First-principles data

orthorhombic CCaV [Cmme] was studied in r2SCAN, where its net spin moment equals 0.00 μ_B/atom.
Within r2SCAN, tetragonal Co2Th [P42/mmc] is found to have a net spin moment of 0.00 μ_B/atom.
Within r²SCAN+rVV10, monoclinic CdK2O3 [Cc] is found to have a net spin moment of 0.00 μ_B/atom.
Within r²SCAN+U, Cu8NiTa10F60 [I4/m] (remark: the magnetic order is undecided) is found to have a net spin moment of 0.03 μ_B/atom.
rhombohedral GeSe [R-3m] was studied in r²SCAN+D4, where its net spin moment equals 0.00 μ_B/atom.
tetragonal Cu2La2O5 [P42/m] was studied in r²SCAN+U, where its net spin moment equals 0.00 μ_B/atom.
L10 NiPt was studied in r2SCAN, where its net spin moment equals 0.65 μ_B/atom. Experimentally, Ni0.5Pt0.5 (alloy, Fm-3m) has a saturation moment per atom of 0.22 μB (average moment per atom).
rhombohedral MnNa2Nb2O5 [R3m] was studied in r²SCAN+U, where its net spin moment equals 0.00 μ_B/atom.
Within r2SCAN, monoclinic Mg3O5Sr2 [C2/m] is found to have a net spin moment of 0.00 μ_B/atom.
Li7VAl7Si8 [F-43m] was studied in r2SCAN, where its net spin moment equals 0.00 μ_B/atom.
Li7NiPd12B4 [R3] was studied in r2SCAN (remark: the magnetic order is undecided), where its net spin moment equals 0.00 μ_B/atom.
monoclinic AsSbSn3 [C2/m] was studied in r²SCAN+rVV10, where its net spin moment equals 0.00 μ_B/atom.
triclinic Cu2NbO3 [P-1] was studied in r2SCAN, where its net spin moment equals 0.00 μ_B/atom.
Pb3O2 [P21/m] was studied in r²SCAN+rVV10, where its net spin moment equals 0.00 μ_B/atom.
Within r2SCAN, trigonal Co2N2Na [P-3m1] is found to have a net spin moment of 0.00 μ_B/atom.
Within r2SCAN, cubic Mg2O7Sb2 [Fd-3m] is found to have a net spin moment of 0.00 μ_B/atom.
rhombohedral Bi4GeHg2 [R3m] was studied in r²SCAN+rVV10, where its net spin moment equals 0.00 μ_B/atom.
orthorhombic HfN2O7 [Immm] was studied in r²SCAN+rVV10, where its net spin moment equals 0.00 μ_B/atom.
Within r2SCAN, triclinic K2Nb3O11Ru [P1] is found to have a net spin moment of 0.00 μ_B/atom.
Within r2SCAN, tetragonal Ge2SiSn [P-4m2] is found to have a net spin moment of 0.00 μ_B/atom.
Mg2TaN3 [Fddd] was studied in r²SCANh, where its net spin moment equals 0.00 μ_B/atom.
tetragonal MnO6Ru2 [P42/mnm] was studied in r2SCAN, where its net spin moment equals 0.00 μ_B/atom.
hexagonal CrSi2 was studied in r2SCAN, where its net spin moment equals 0.00 μ_B/atom.
SiAs2S5 [P212121] was studied in r²SCAN+rVV10, where its net spin moment equals 0.00 μ_B/atom.
monoclinic LaLuTe3 [P21/m] was studied in r²SCAN+rVV10, where its net spin moment equals 0.00 μ_B/atom.
tetragonal GeMgMn [P4/nmm] was studied in r2SCAN, where its net spin moment equals 0.00 μ_B/atom.
monoclinic Ba2Be2C6LaLiO18 [C2] was studied in r2SCAN, where its net spin moment equals 0.00 μ_B/atom.
Within r2SCAN, hexagonal CuHgSm [P63/mmc] (remark: 4f moments left out) is found to have a net spin moment of 0.00 μ_B/atom.
Within r2SCAN, cubic Fe6NPd2 [Fm-3m] is found to have a net spin moment of 1.99 μ_B/atom.
KNiCoSe2 [C222] was studied in r2SCAN, where its net spin moment equals 0.00 μ_B/atom.
Within r2SCAN, CoZn2In [Cmmm] is found to have a net spin moment of 0.25 μ_B/atom.
Within r²SCAN+rVV10, orthorhombic As2K2Ni [Cmcm] is found to have a net spin moment of 0.00 μ_B/atom.